Ti3CN2 (I4/mmm), (001) surface, 19.1 Å film by PET-MAD-S 1.6 (machine-learned potential) -> specific surface energy 1.33 J/m2
Co (Fm-3m) by DFT (PBEsol) -> electronic DOS in a window of about ±0.4 eV centered on the Fermi energy 1.148 states/eV per atom, spin polarisation near the Fermi level -60.63 %, largest atomic spin magnetic moment 1.622 μ_B, intraband plasma frequency ω$_p$ (isotropic average) 7.522 eV, (ρλ)_avg over directions 4.453 10⁻¹⁶ Ω m²; vs experiment: Co (P63/mmc): plasma energy 3.97 eV (Drude fit by eye to infrared optical constants), product of resistivity and mean free path 12.2 10⁻¹⁶ Ω m² (film, by Fuchs' model, Fuchs-Sondheimer fit of resistivity against thickness); Co (cubic close-packed (fcc), nanocrystalline, Fm-3m): ordered moment 1.8 μB (film, 21.6 nm, for Co, 300 K, SQUID magnetometry)
TiNbGe$_2$ (Cmmm, #65) by RPBE (remark: doubtful: it includes the strain energy of another functional's geometry) -> formation enthalpy -0.25 eV per atom
orthorhombic platinum silicide (Pnma, #62), neutral native Pt interstitial, 32-atom cell, Si-rich by DFT (PBEsol) -> formation enthalpy 3.46 eV
MgHg$_2$ (C2/m, #12), (001) slab, 20.3 Å film by DFT (PBE) -> theoretical energy band gap 0.00 eV; vs experiment: bulk MgHg2 (tI6 (MoSi2), I4/mmm): band gap 0 eV (a metal, no gap)
V2MoRu (Fm-3m), neutral Mo-on-Ru antisite, 32-atom cell by WC -> electronic DOS in a window of about ±0.4 eV centered on the Fermi energy 0.598 states/eV per atom
ordered Mg$_{0.75}$Zn$_{0.25}$O (Cmmm, #65), substitutional Bi on the Mg site (site 1 of 2), 1 in 18 by DFT (PBEsol) -> cell parameter a 6.073 Å, lattice parameter b 8.610 Å, length of lattice vector c 3.040 Å, mean dopant-site bond length (CN = 6) 2.310 Å, volumetric strain based on volume per atom 5.214 %
α-calcium hydride, (100) slab, 11.8 Å film by r²SCAN+D4 -> specific surface energy 0.69 J/m2
SnGeBr$_2$I$_2$ (P2/m, #10), substitutional Sb on the Sn site, 1 in 4 by rVV10 -> cell parameter a 6.580 Å, lattice parameter b 4.342 Å, length of lattice vector c 7.514 Å, mean dopant-site bond length (CN = 6) 3.082 Å, volumetric strain based on volume per atom 0.369 %
GdFe$_2$Ge$_2$ (I4/mmm, #139) by DFT (PBEsol) -> cell parameter a 3.985 Å, length of lattice vector c 9.860 Å, ρ$_{calc}$ 8.786 g/cm^3, mean nearest-neighbour (NN) spacing 2.466 Å, smallest interatomic separation 2.307 Å; vs experiment: a = 3.989 Å (ThCr2Si2 type, powder, X-ray diffraction)
titanium monosilicide (Cmmm, #65), (010) slab, 8.1 Å film by DFT (PBE) -> electronic DOS in a window of about ±0.2 eV centered on the Fermi energy 0.805 states/eV per atom
Ti$_2$InC MAX phase by PET-MAD-S 1.6 (machine-learned potential) -> formation enthalpy -0.83 eV per atom